Simulation summary

compound	symmetry	system	method	result	expt.
cubic Ba4Ga6O12S	I-43m	-	mTASK	strong-absorption edge at α = 10 × 10⁴ cm⁻¹ 6.503 eV; reflectance (589 nm) 5.403 %; index of refraction at 589 nm 1.606; k at 589 nm 0.000; index of refraction at 193 nm 1.941; k at 193 nm 0.142	-
rhombohedral TiMnO3	R3c	at 10 GPa	LDA+U	largest atomic spin magnetic moment 4.014 μ_B	TiMnO3 (R3c) at ambient pressure: ordered moment = 3.9 μB (for Mn, at 2 K, by neutron diffraction)
tetragonal Zr8C4O	P-4m2	-	SevenNet-l3i5 (machine-learned potential)	formation energy from the elements -0.92 eV atom⁻¹	-
hexagonal CsTaCl3	P6_3/mmc	-	PET-MAD-S 1.6 (machine-learned potential)	atomic volume 27.4 Å^3/atom	-
monoclinic CaSnCl4	C2/m	-	r2SCAN+rVV10	atomic volume 28.4 Å^3/atom	-
trigonal BaSn2Te3	P-3m1	uniaxial [0001] strain of +2.4%, laterally clamped	HSE06 hybrid DFT	computed bandgap energy 1.04 eV	-
tetragonal InMnOSe	P4/nmm	-	PBEsol+U+SOC	computed bandgap energy 0.00 eV	-
Sr2FeWO6	Fm-3m	no spin	HSE06 hybrid DFT	computed bandgap energy 2.46 eV	-